- wurtzite SiGe (P63mc): GW (G₀W₀@PBE) computed VBM–CBM gap 0.9 eV; vs expt.: Si0.5Ge0.5 (alloy, amorphous): optical gap = 1.43 eV (film, hydrogenated a-Si,Ge:H, about 50 at.% Ge, magnetron sputtered, Tauc plot)
- TiCd (P4/nmm), +2% biaxial strain in the (001) plane: vdW-DF-C09 DOS near E<sub>F</sub> (about ±0.2 eV) 0.704 states/eV per atom, ⟨v<sub>F</sub>⟩ 3.220 10⁵ m/s, mean in-plane stress σ<sub>∥</sub> (positive = tensile) 2.560 GPa
- quartz (silica) (P3<sub>1</sub>21), +3% biaxial strain in the (0001) plane, other dimensions held: PBE+D3 computed lowest direct bandgap 5.868 eV; vs expt.: unstrained SiO2 (P42/mnm): optical gap = 8.75 eV (single crystal, 290 K, optical absorption threshold)
- cubic rubidium sulfide: PBE0@PBE computed VBM–CBM gap 3.7 eV
- Na<sub>2</sub>Te (sodium telluride) (Fm-3m), -1.6% uniaxial strain along [110]: PBE average volume per atom 33 Å3/atom; vs expt.: unstrained Na2Te (Fm-3m): volume = 32.60 Å³/atom (diffraction)
- TaIrCo<sub>2</sub> (P4/mmm): PET-OMAD-S (machine-learned potential) bulk modulus 282 GPa
- rock-salt ScSe (Fm-3m): optB88-vdW DOS near E<sub>F</sub> (about ±0.4 eV) 0.587 states/eV per atom
- delta-titanium nitride: PBE DOS near E<sub>F</sub> (about ±0.4 eV) 0.420 states/eV per atom